DFT (PBEsol) gives Sc2GaAl (space group Pmma) a lowest zone-center optical phonon frequency (negative if imaginary) of 39.38 1/cm, an e-ph coupling constant of 0.197 and a 300 K electron mean free path of 9.646 nm. r2SCAN+rVV10 gives CaGaAlSe2S2 (space group P21, no. 4) a heat of formation of -1.35 eV/atom. DFT (PBEsol) predicts that MgCd3Hg2S6 (space group P3m1, no. 156) (+0.8% [11-20] uniaxial strain) has a theoretical min. direct gap of 0.392 eV. DFT (PBEsol) predicts that In4NP3 (space group R3m, no. 160) (biaxial ε∥ = +2%, (0001) plane) (remark: without LO-TO splitting) has an ω_max(Γ) of 488 1/cm. DFT (PBEsol) predicts that In6As5N (space group P31m) (-1% biaxial strain in the (10-10) plane) has a lowest zone-center optical phonon frequency (negative if imaginary) of 40.01 1/cm. AM05 gives NbNi3 (space group Pm-3m, no. 221) a mean atomic volume of 12.1 Å^3/atom. As measured, NbNi3 (Pmmn) has a volume of 12.44 Å³/atom (diffraction). DFT (PBEsol) gives Na2InI3 (space group Immm) (remark: doubtful: it relaxed to a cell whose proportions differ from the given one's by over 8%) a mean atomic volume of 35.5 Å^3/atom. HSE06 hybrid DFT predicts that VGa (space group Cmcm, no. 63) (biaxial ε∥ = -0.75%, (001) plane) (remark: without LO-TO splitting) has an ω_max(Γ) of 335 1/cm.